DFT results

mercury antimonide HgSb (Pbca, No. 61); r2SCAN+rVV10; calculated electronic band gap: 0.00 eV
Fe<sub>3</sub>Ge<sub>4</sub>Sb<sub>3</sub> (Im-3m, No. 229); r²SCAN; largest local moment: 0.74 μB; μ<sub>0M</sub>: 0.00 T; energetic preference for ferromagnetism over the lowest-lying alternative ordering: -2 meV per magnetic atom
Nb-Mo compound Nb<sub>3</sub>Mo<sub>4</sub> (R-3m, No. 166), (10-17) surface; r²SCAN; surface energy per unit area: 2.80 J/m2
Co<sub>3</sub>GeSi<sub>5</sub> (P3m1, No. 156); r²SCAN; bandwidth of hyperbolic dispersion: 0.00 eV; C*: 12; L*: 60; CIE a*: 3; color coordinate b*: -12; smallest principal value of ħω_p: 5.65 eV
zirconium nitride Zr<sub>2</sub>N (R-3m, No. 166); rev-vdW-DF2; net spin moment: 0.00 μB per atom
Sr<sub>3</sub>AgHBrF<sub>3</sub> (Imm2, No. 44), (107) surface; r²SCAN (remark: may be polar); surface energy per unit area: 0.42 J/m2
Ca<sub>3</sub>LaHfTaO<sub>9</sub> (P2<sub>1</sub>/c, No. 14), (101) surface; r²SCAN; surface energy per unit area: 1.21 J/m2
TiAl7 (P4/mmm), spin-orbit: if heavy; anisotropic Eliashberg theory in r2SCAN; anisotropic Eliashberg T<sub>c</sub> (r2SCAN, with any spin-orbit correction): 4.7 K
pyrochlore aluminum trifluoride; r²SCAN; ΔE<sub>f</sub>: -3.85 eV/atom [expt.: AlF3 (hexagonal, R-3c): formation enthalpy -1504.1 kJ/mol (298 K)]
Ti<sub>3</sub>Rh<sub>3</sub>SiP<sub>2</sub> (P-62m, No. 189), spin-orbit: if heavy; isotropic Eliashberg theory in r2SCAN; superconducting critical temperature T<sub>c</sub> from the isotropic Eliashberg equations: 5.9 K
La2TiNbO3N3 (P21), (111) surface; r²SCAN; surface energy per unit area: 1.33 J/m2
AgBiSnSeS<sub>2</sub> (P3m1, No. 156); r2SCAN+rVV10; volume: 23.6 Å³ per atom
ScRu4Ga4 (I4/mmm); r²SCAN (remark: the magnetic order is undecided); net spin moment: 0.23 μB per atom
lead hafnium sulfide Pb<sub>4</sub>HfS<sub>6</sub> (R-3c, No. 167); r2SCAN+rVV10; shear modulus G: 18 GPa; Young's modulus: 48 GPa
calcium iron germanide Ca<sub>8</sub>FeGe (P4/nmm, No. 129); r²SCAN; net spin moment: 0.00 μB per atom
rhombohedral barium cerate; HSE06; calculated minimum direct band gap: 4.13 eV [expt.: BaCeO3 (Pnma): optical gap 3.1 eV (powder, onset of absorption edge, air-annealed, optical transmission)]
CuBTe2 (I-42d); MPB, on r2SCAN with the gap of HSE06; minimum pitch between two waveguides at 1310 nm: 927 nm
rhodium telluride Rh<sub>2</sub>Te (I4/mmm, No. 139), (111) surface; r²SCAN; work function φ: 4.62 eV
HfZr3N4 (Pm-3m); r²SCAN; density: 8.85 g/cc; energy relative to competing phases: 40 meV per atom; cohesive energy: 7.25 eV/atom; density of states at the Fermi level: 0.32 per eV per atom
manganese antimonide Mn<sub>3</sub>Sb (Cmcm, No. 63); r²SCAN; volume: 18.1 Å³ per atom
Ga2Ge2S7 (Cmc21); HSE06; calculated electronic band gap: 3.25 eV
ZrGeO<sub>4</sub> (zirconium germanate) (Cmmm, No. 65); r²SCAN; net spin moment: 0.00 μB per atom
copper mercury indium telluride CuHgInTe<sub>3</sub> (P222<sub>1</sub>, No. 17), temperature: 300; Boltzmann equation in PBEsol; phonon ⟨Γ/ω⟩ at 300 K (PBEsol, BTE): 2.81 %; fraction of lattice thermal conductivity due to wave-like tunneling at 300 K from the Boltzmann transport equation with PBEsol: 8.12 %
Cu2ZnSiSe2S2 (C2); r²SCAN; incompressibility: 80 GPa
LaPt3Se4 (Pm-3n); r2SCAN+rVV10; density: 9.98 g/cc; energy relative to competing phases: 95 meV per atom; cohesive energy: 5.07 eV/atom; density of states at the Fermi level: 0.41 per eV per atom
IrB (P-6m2); r²SCAN; net spin moment: 0.00 μB per atom
β-BFO (Pnma, No. 62); r2SCAN+U; largest local moment: 3.95 μB; μ<sub>0M</sub>: 0.00 T; energetic preference for ferromagnetism over the lowest-lying alternative ordering: -197 meV per magnetic atom [expt.: BiFeO3 (rhombohedral R3c): saturation magnetisation 0.0149 T (film, 298 K, weak ferromagnetism, maximum field 30 kOe, substrate contribution subtracted, magnetic hysteresis loop); BiFeO3 (R3c): ordered moment 3.9 μB (for Fe, give or take 0.2, including the spin that spreads onto neighbouring oxygen, at 5 K, by inelastic neutron scattering, on a single crystal)]
dysprosium magnesium thorium sulfide Dy<sub>3</sub>MgThS<sub>7</sub> (Cm, No. 8); GGA-PBEsol; incompressibility: 83 GPa
Bi2CdSe2S2 (R-3m); r2SCAN+D4; shear modulus G: 19 GPa; Young's modulus: 50 GPa
Sc-Zr compound ScZr<sub>2</sub> (R-3m, No. 166), spin-orbit: if heavy; anisotropic Eliashberg theory in r2SCAN; anisotropic Eliashberg T<sub>c</sub> (r2SCAN, with any spin-orbit correction): 8.9 K
AuBe2 (Fd-3m), (311) surface; r²SCAN; surface energy per unit area: 1.70 J/m2
silver cadmium indium sulfide AgCd<sub>2</sub>InS<sub>4</sub> (I-4, No. 82); r2SCAN+rVV10; volume: 24.6 Å³ per atom